Within GGA-PBEsol, geikielite (magnesium titanate) (-1.5% uniaxial strain along [0001]) is found to have a computed bandgap energy of 3.6 eV. Experimentally, unstrained MgTiO3 (R-3) has a band gap of 3.7 eV (298 K).

B1 strontium oxide (-0.8% biaxial strain in the (001) plane) was studied in GGA-PBEsol (remark: without LO-TO splitting), where its top zone-centre optical mode equals 224 cm-1. As measured, unstrained SrO (Fm-3m) has a highest zone-centre phonon of 224 cm⁻¹.

Within HSE06 hybrid DFT, HfCaN<sub>2</sub> (space group #129) is found to have a computed minimum direct energy gap of 2.852 eV.

RuTa<sub>3</sub>N<sub>4</sub> (space group #187) was studied in SCAN, where its DOS near E<sub>F</sub> (about ±0.2 eV) equals 0.446 states/eV per atom.

Within r2SCAN meta-GGA, AuK<sub>5</sub>O<sub>2</sub>Se (space group #123) is found to have a computed minimum direct energy gap of 1.768 eV.

Within SevenNet-l3i5 (machine-learned potential), FeMn<sub>3</sub>Hf<sub>2</sub> (space group #166) (+2% uniaxial strain along [0001]) (remark: without LO-TO splitting) is found to have a top zone-centre optical mode of 270 cm-1.

Within GGA-PBEsol, ZrMgBaSe<sub>4</sub> (space group #125) (+0.8% biaxial strain in the (001) plane) is found to have a lowest zone-center optical phonon frequency (negative if imaginary) of 33.37 cm-1, an average high-frequency dielectric constant of 5.394, an orientationally averaged refractive index in the long-wavelength limit of 2.322 and a birefringence n<sub>∥</sub> − n<sub>⊥</sub> relative to the optic axis of -0.083.

Within GGA-PBEsol, MoNb<sub>3</sub>Si<sub>2</sub>Ge<sub>2</sub> (space group #25) (remark: without LO-TO splitting) is found to have a top zone-centre optical mode of 393 cm-1.

Within r2SCAN meta-GGA, SC16 gallium arsenide (space group #205) is found to have a mean atomic volume of 21 Å³ per atom. When GaAs (F-43m) is measured, the volume is 22.59 Å³/atom (diffraction).

ordered MgS<sub>0.6</sub>Se<sub>0.2</sub>Te<sub>0.2</sub> (space group #44) (+2.25% shear strain between [100] and [010]) was studied in DFT-LDA, where its strain energy equals 0.446 meV atom⁻¹ and its shear stress σ<sub>s</sub> equals 0.254 GPa.

TiNaKRbOF<sub>5</sub> (space group #44) was studied in r²SCANh (remark: doubtful: it includes the strain energy of another functional's geometry), where its mixing enthalpy with respect to I4mm K<sub>2</sub>NaTiOF<sub>5</sub> and I4mm Rb<sub>2</sub>NaTiOF<sub>5</sub> equals 1.923 meV atom⁻¹.

Within GGA-PBEsol, Ga<sub>4</sub>In<sub>3</sub>P<sub>6</sub>As (space group #160) (+1.5% biaxial strain in the (0001) plane) is found to have a strain energy of 4.819 meV atom⁻¹ and a mean in-plane stress (negative in compression) of 2.216 GPa.

Within HSE06 hybrid DFT, Cs<sub>2</sub>Mg<sub>2</sub>SbBi (space group #99) is found to have a m<sub>e</sub>* of 0.27 m0.

CaSr<sub>2</sub>B<sub>2</sub>O<sub>6</sub> (space group #12) was studied in GGA-PBEsol, where its mean atomic volume equals 12 Å³ per atom.

Within r2SCAN meta-GGA, Ga4AlN5 (space group Imm2) (remark: without LO-TO splitting) is found to have a top zone-centre optical mode of 740 cm-1.

Within r2SCAN meta-GGA, Lu4N2Te2Se (space group C2/m) is found to have an average high-frequency dielectric constant of 7.447 and an orientationally averaged refractive index in the long-wavelength limit of 2.729.

Ru<sub>5</sub>Ti<sub>3</sub> (space group #187) was studied in PET-OMAD-S (machine-learned potential), where its heat of formation equals -0.1 eV/atom.

Within GGA-PBEsol, WInN<sub>3</sub> (space group #11) is found to have a mean separation ⟨d⟩ between indium and its 6 closest neighbors of 2.413 angstrom.

Al<sub>4</sub>In<sub>3</sub>P<sub>7</sub> (space group #160) (+1.2% uniaxial strain along [1-100]) was studied in r2SCAN meta-GGA, where its lowest zone-center optical phonon frequency (negative if imaginary) equals 38.84 cm-1.

AlNa<sub>2</sub>H<sub>5</sub> (space group #123) was studied in PBEsol+D3(BJ), where its m<sub>e</sub>* equals 0.43 m0.

Li<sub>3</sub>SbSe<sub>4</sub> (space group #121) was studied in B1WC, where its computed bandgap energy equals 2.5 eV.

GaPtCa<sub>2</sub>O<sub>6</sub> (space group #148) (at 8 GPa) was studied in DFT-LDA, where its DOS near E<sub>F</sub> (about ±0.2 eV) equals 0.490 states/eV per atom.

In<sub>2</sub>ZrSi (space group #139) was studied in GGA-PBEsol, where its elastic constant C<sub>13</sub> equals 51.34 GPa, its elastic constant C<sub>33</sub> equals 155.0 GPa, its elastic constant C<sub>44</sub> equals 37.25 GPa, its Drude plasma energy ħω_p averaged over directions equals 5.337 eV, its intraband plasma frequency ω<sub>p</sub> (E ∥ ab) equals 5.249 eV and its ω<sub>p</sub> ∥ c equals 5.509 eV.

Within MS1, Sr<sub>2</sub>TeI<sub>2</sub> (space group #164) is found to have a m<sub>h</sub>* (harmonic average over directions) of 0.777 m0.